formula; symmetry; case; functional; remark; result; experiment
Sr3Fe2O5; Immm, No. 71; -; HSEsol; -; largest local spin magnetic moment μ_spin 3.351 μ_B; ordered moment 2.76 μB (for Fe, at 1.4 K, by neutron diffraction, on a powder)
CrPS4; C2/m, No. 12; ferromagnetic (110) planes stacked antiferromagnetically; r2SCAN meta-GGA; -; largest local spin magnetic moment μ_spin 2.898 μ_B; CrPS4 (C2/m): ordered moment 2.8 μB (for Cr, 3 K, neutron powder diffraction)
Cs2MnO3; Cmce, No. 64; -; PBE+U; -; largest local spin magnetic moment μ_spin 3.140 μ_B; -
Na4CuPdF8; P-1; -1.2% biaxial strain in the (001) plane; HSE06 hybrid DFT; -; largest local spin magnetic moment μ_spin 0.815 μ_B; -
BaCo2Si2O8; P1, No. 1; -; r2SCAN meta-GGA; -; largest local spin magnetic moment μ_spin 3.020 μ_B; -
KMnP3O9; P-6c2, No. 188; -; PBE+U; -; largest local spin magnetic moment μ_spin 4.670 μ_B; -
MoO2; P42/mnm, No. 136; at the lattice parameters of PbO2; HSE06 hybrid DFT; -; largest local spin magnetic moment μ_spin 2.017 μ_B; -
L21 NiCo2Ge; -; -; DFT (PBEsol); -; largest local spin magnetic moment μ_spin 0.940 μ_B; -
MnBr2; C2/m, No. 12; ε_biax = -0.8% in the (001) plane; HSEsol; -; largest local spin magnetic moment μ_spin 4.533 μ_B; unstrained MnBr2 (CdI2 type, P-3m1): ordered moment 5 μB (for Mn)
Rb4MnFe3F12; Cmmm; -; PBE+U; -; largest local spin magnetic moment μ_spin 4.690 μ_B; -
Sr2Mn2O5; Pbam, No. 55; ferromagnetic (100) planes stacked antiferromagnetically; DFT (PBEsol); -; "largest local spin magnetic moment μ_spin 3.217 μ_B; ΔE vs. FM start -59.20 meV per Mn atom"; Sr2Mn2O5 (Pbam): ordered moment 3.44 μB (for Mn, 20 K, neutron powder diffraction)
Cd2MnZnTe4; Cm, No. 8; -; DFT (PBE); doubtful; largest local spin magnetic moment μ_spin 4.255 μ_B; -